DFT results

PET-OMat-S+D3(BJ) (machine-learned potential) run on ordered WS1.25Se0.75 in Pm, No. 6, (001) plane strained biaxially by +1% finished: energy relative to the unstrained cell = 2.823 meV/atom, mean in-plane stress, positive in tension = 2.406 GPa
PET-OMAD-S+D3(BJ) (machine-learned potential) run on vacancy-ordered double perovskite cesium tin(IV) chloride in Fm-3m, No. 225, (001) plane strained biaxially by +2% (remark: without LO-TO splitting) finished: highest zone-center phonon frequency = 304 cm-1; vs measured: unstrained Cs2SnCl6 (vacancy-ordered double perovskite, Fm-3m): highest zone-centre phonon = 308 cm⁻¹ (powder, Raman spectroscopy)
DFT (PBEsol) run on L12 Fe3Pt in Pm-3m, -1.2% biaxial strain in the (001) plane finished: density of states within about 0.2 eV of the Fermi level = 1.153 states/eV per atom, mean Fermi velocity = 3.135 10⁵ m/s, spin polarisation near the Fermi level = -40.09 %, largest spin moment on one atom = 2.598 μB, energy relative to the unstrained cell = 1.603 meV/atom, mean in-plane stress, positive in tension = -1.573 GPa; vs measured: unstrained Fe3Pt (Pm-3m): ordered moment = 2.7 μB (for Fe)
r2SCAN meta-GGA run on Sr2Ta2Ir4Ga in C2/m, No. 12 finished: calculated band gap = 0.00 eV